Simulation summary

[SevenNet-l3i5 (machine-learned potential)] Cs5AuO2Te (space group P4/mmm, No. 123) (remark: without LO-TO splitting): maximum zone-center phonon frequency (no LO-TO splitting) = 521 cm⁻¹
[MS-B86bl] Co4RuNi (space group P-6m2, No. 187): atomic volume = 11.2 A^3/atom
[r²SCAN+D3(BJ)] C6FI2N3O6 (space group C2, No. 5), -1% uniaxial strain along [001]: calculated VBM–CBM gap = 2.13 eV
[vdW-DF2] Ti2PdNi3Al2 (space group P3m1), +2% uniaxial strain along [1-100]: average DOS within approximately ±0.2 eV of the Fermi level = 0.757 states/eV per atom
[DFT (PBEsol)] Sc8AsP3Te4 (space group R-3m, No. 166): elastic constant C33 = 140.6 GPa, elastic constant C44 = 68.25 GPa, Poisson's ratio νH in the Hill approximation = 0.234, vL (polycrystal) = 5.579 km/s, transverse elastic wave velocity in the polycrystal = 3.289 km/s, Debye temperature (elastic) = 391.2 K
[HSEsol] Y3Pt2AuIn3 (space group P-62m): calculated VBM–CBM gap = 0.00 eV
[hybrid DFT (HSE06)] TiNi6Ga (space group P4/mmm, No. 123): calculated VBM–CBM gap = 0.00 eV
[PET-MAD-S 1.6 (machine-learned potential)] RbCaSbCl6 (space group P312, No. 149): wavenumber of the lowest-lying optical phonon at the Brillouin zone centre (negative if imaginary) = 27.80 cm⁻¹
[hybrid DFT (HSE06)] CrTiH5 (space group Immm, No. 71): calculated VBM–CBM gap = 0.00 eV
[DFT (PBEsol)] Li2CdSiSe2Te2 (space group Fmm2, No. 42): D_calc = 4.455 g/cm³, nearest-neighbor distance averaged over all atoms = 2.456 Å, unit-cell edge length a = 8.240 Å, unit cell dimension b = 8.609 Å, unit cell dimension c = 11.93 Å, average distance from the Li site to its 4 nearest neighbors = 2.600 Å
[hybrid DFT (HSE06)] thortveitite-type Mn2V2O7, -2.4% biaxial strain in the (001) plane: calculated VBM–CBM gap = 2.41 eV [measured: unstrained Mn2V2O7 (beta, monoclinic thortveitite-like, C2/m): band gap 1.75 eV (powder, UV-vis diffuse reflectance)]
[OFR2] FeCo2Ni2Pt (space group Amm2, No. 38), Amm2 order with 50% unlike pairs: average DOS within approximately ±0.4 eV of the Fermi level = 0.943 states/eV per atom, DOS spin polarization near EF = -58.74 %, maximum atom-resolved spin moment = 2.886 μB
[PET-OMat-S (machine-learned potential)] CoPd3Ni4 (space group I4/mmm): Hill shear modulus = 76.87 GPa, Hill Young's modulus EH = 202.0 GPa, elastic constant C11 = 248.8 GPa, elastic constant C12 = 145.9 GPa, elastic constant C13 = 150.8 GPa, elastic constant C33 = 236.5 GPa
[r²SCAN+rVV10] C14H16Ag2N6O8 (space group P-1, No. 2): calculated min. direct gap = 3.044 eV
[hybrid DFT (HSE06)] Sr2CoZnO2S2 (space group P3m1), on the lattice of Sr2CoZnO2Se2: calculated VBM–CBM gap = 3.04 eV
[rVV10] C10H12P2O4 (space group P-1, No. 2), at 0.5 GPa: hole conductivity effective mass (directional harmonic mean) = 2.044 m₀
[DFT (PBEsol)] Pb5ZnSTe5 (space group P3m1): electron effective mass = 0.41 m₀
[hybrid DFT (HSE06)] NbAl4 (space group I4/m, No. 87): wavenumber of the lowest-lying optical phonon at the Brillouin zone centre (negative if imaginary) = 197.3 cm⁻¹
[HSE06+D3] CO2 (space group P42/mnm, No. 136): unit cell dimension c = 4.817 Å, D_calc = 1.607 g/cm³, nearest-neighbor distance averaged over all atoms = 1.162 Å [measured: CO2 (dry ice, Pa-3): density 1560 kg/m³, or 1.56 g/cm³]
[PBEsol+DMFT] Pt2Ni2GeSi (space group P4mm, No. 99): maximum dynamically screened moment of a d shell in the paramagnetic state = 0.017 μB, max. instantaneous d moment = 0.952 μB, mass enhancement factor = 1.099
[PET-OMAD-S (machine-learned potential)] RbLaSe2 (space group R-3m): bulk modulus = 34 GPa
[DFT (PBEsol)] A15 Cr3Ir: average DOS within approximately ±0.2 eV of the Fermi level = 1.464 states/eV per atom
[DFT (r2SCAN)] WReO6, 2D slab (remark: doubtful): vacuum work function = 6.95 eV
[TM] CaCrCoC2 (space group I-4m2), spins parallel (remark: doubtful): maximum atom-resolved spin moment = 0.790 μB